At the B3LYP level, zinc metavanadate [#5] (ε_biax = +1.5% in the (100) plane) shows a calculated E_gap of 4.36 eV. As measured, unstrained ZnV2O6 (C2/m) has a band gap of 2.09 eV (powder, diffuse reflectance). At the DFT-HSE06 level, SrAl2O4 [Pnma] (at 2.5 GPa) shows a calculated E_gap of 6.29 eV. In the lab, SrAl2O4 (P21) at ambient pressure shows an optical gap of 6.5 eV (onset of fundamental absorption in VUV spectra).